Computed values

Compound & Space group & System & Method & Remark & Highest-frequency Γ mode without LO–TO splitting [cm^-1] & measured \\
\hline
MgGa$_{2}$SiN$_{4}$ & I$\bar{4}$2m & - & GGA-PBEsol & without LO-TO splitting & 795 & - \\
Zn4Si & I-42m & on the lattice of Au4Si & GGA-PBEsol & without LO-TO splitting & 302 & - \\
CsK$_{2}$I$_{3}$ & P$\bar{3}$m1 & - & r2SCAN meta-GGA & without LO-TO splitting & 125 & - \\
Ba4N2HCl & R-3m & - & GGA-PBEsol & without LO-TO splitting & 724 & - \\
CsRbCaCl4 & I4mm & +2.4% biaxial strain in the (001) plane & GGA-PBEsol & without LO-TO splitting & 251 & - \\
GaCl & C2/m & +2.4% shear strain between [100] and [010] & r2SCAN+D3(BJ) & without LO-TO splitting & 321 & - \\
AgZnSn & F$\bar{4}$3m & - & GGA-PBEsol & without LO-TO splitting & 156 & - \\
K3Cu3P2 & R-3m & at 4 GPa & WC & without LO-TO splitting & 413 & - \\
VS & Pnma & +1% biaxial strain in the (001) plane & CHGNet 0.3.0 (machine-learned potential) & without LO-TO splitting & 386 & - \\
RbCd$_{4}$P$_{2}$Sb & R$\bar{3}$m & in the RbCd$_{4}$P$_{2}$As lattice & MACE-MPA-0 (machine-learned potential) & without LO-TO splitting & 254 & - \\
Zn8SeTe7 & P3m1 & -3% biaxial strain in the (10-10) plane & PET-OMAD-S (machine-learned potential) & without LO-TO splitting & 231 & - \\
MgRuIn & Pmmm & - & HSE06 hybrid DFT & without LO-TO splitting & 310 & - \\
ordered LaSe$_{0.75}$S$_{0.25}$At & Cm & - & r2SCAN+D3(BJ) & without LO-TO splitting & 240 & - \\
Ba2AgP & R-3m & - & GGA-PBEsol & without LO-TO splitting & 198 & - \\
YLu2F3Br6 & C2/m & - & r2SCAN+D3(BJ) & without LO-TO splitting & 522 & - \\
2H-copper aluminum dioxide & P6$_{3}$/mmc & biaxially strained by -3.6% in the (11$\bar{2}$0) plane, cell otherwise fixed & GGA-PBEsol & without LO-TO splitting & 909 & unstrained CuAlO2 (delafossite, R-3m): highest zone-centre phonon = 767 cm⁻¹ (powder, Raman spectroscopy) \\
Sc2InYN4 & Cmmm & - & GGA-PBEsol & without LO-TO splitting & 623 & - \\
V$_{2}$Al & Cmcm & pressurized to 9 GPa & PET-OMat-S (machine-learned potential) & without LO-TO splitting & 414 & - \\
pyrite-type SnO2 & Pa-3 & - & N12 & without LO-TO splitting & 641 & SnO2 (rutile, P42/mnm): highest zone-centre phonon = 776 cm⁻¹ (B2g Raman) \\
RbLiWO$_{4}$ & I$\bar{4}$ & - & HSE06 hybrid DFT & without LO-TO splitting & 986 & - \\
TlRbBi$_{2}$S$_{4}$ & C2 & in the CsRbBi$_{2}$S$_{4}$ lattice & GGA-PBEsol & without LO-TO splitting & 293 & - \\
ordered Ga$_{0.5}$Al$_{1.5}$NSb & P3m1 & - & GGA-PBEsol & without LO-TO splitting & 687 & - \\
BC8 elemental silicon & - & - & r2SCAN meta-GGA & without LO-TO splitting & 462 & Si (diamond cubic, Fd-3m): highest zone-centre phonon = 520 cm⁻¹ (single crystal, micro-Raman) \\
BaMgCu & P4/nmm & - & r2SCAN meta-GGA & without LO-TO splitting & 260 & - \\
monoclinic Ca6SeSTe4 & C2/m, No. 12 & - & r2SCAN meta-GGA & without LO-TO splitting & 246 & - \\
BaSr$_{2}$MgSi$_{2}$O$_{8}$ & P$\bar{3}$m1 & - & MACE-MPA-0 (machine-learned potential) & without LO-TO splitting & 963 & - \\
AgCu$_{5}$ & P4/mmm & +0.75% uniaxial deformation along [110] & HSE06 hybrid DFT & without LO-TO splitting & 223 & - \\
ordered In$_{2}$STe$_{1.5}$Se$_{0.5}$ & P1 & - & GGA-PBEsol & without LO-TO splitting & 324 & - \\
tungsten digermanide & I4/mmm & +1.5% strain along [100], no Poisson relaxation & HSE06 hybrid DFT & without LO-TO splitting & 281 & - \\
monoclinic ordered GeS0.5Te0.5Se & Cm, no. 8 & on the lattice of Si2STeSe2 & HSE06+D3(BJ) & without LO-TO splitting & 424 & - \\
discandium trisulfide & Immm & - & PET-OMAD-S (machine-learned potential) & without LO-TO splitting & 319 & - \\
MoPt & Amm2 & - & r2SCAN meta-GGA & without LO-TO splitting & 224 & - \\